formula; symmetry; system; functional; remark; result; measured
AlBN2(11-20) slab; P3m1, No. 156; 5.7 Å slab; PET-MAD-S 1.6+D3(BJ) (machine-learned potential); -; E_surf 0.93 J m-2; -
β-silicon nitride; P6_3/m, No. 176; -; DFT (PBE); doubtful; E_form -1.01 eV per atom; formation enthalpy = -828 kJ/mol (powder, 298.15 K, fluorine combustion calorimetry)
TiMoS2Se2; P3m1; neutral Mo interstitial, 24-atom cell, from the pure elements; DFT-LDA; doubtful: it includes the strain energy of another functional's geometry; formation energy E_f -0.29 eV; -
Na2S; Pnma; (010) surface, 6.5 Å film; DFT (PBE); -; E_surf 0.42 J m-2; -
Li2ZnGeO4; C2/m; (010) surface, 4.4 Å film; HSE06@PBE; -; electron affinity (EA) 3.45 eV; -
BP (boron phosphide); -; (10-10) slab, ca. 8 Å thick; RPBE; -; electron affinity (EA) 4.33 eV; -
GePd2Si(100) slab; Pmn2_1, No. 31; 8.7 Å slab; r2SCAN meta-GGA; -; electron work function 4.64 eV; -
hexagonal gallium telluride; P6_3/mmc, No. 194; nanosheet, 1-layer-thick film; PBE+D3(BJ); -; "avg. NN distance r_NN 2.564 Å; z_max − z_min of the atomic positions 5.006 Å; a-axis lattice constant 4.082 Å"; -
Ni3PdGeSi3; Pm; -; DFT (PBEsol); -; E_form -0.52 eV per atom; -
Si2CGe; P3m1; B substituting for C (site 2 of 2), 1 in 8; DFT-LDA; -; mean density of states in a window of roughly ±0.4 eV centred on E_F 0.110 states/eV per atom; -
Se4TeZn5(100) slab; I-4m2, No. 119; 8.1 Å slab; DFT (PBEsol); -; "avg. NN distance r_NN 2.416 Å; height difference between the highest and lowest nuclei in the film 6.975 Å; shortest interatomic distance d_min 2.379 Å"; -
Cr2LiNaO4; P-1, No. 2; H(i) (q = 0), 32-atom simulation cell, with respect to the elemental phases; DFT (PBE); -; formation energy E_f 2.35 eV; -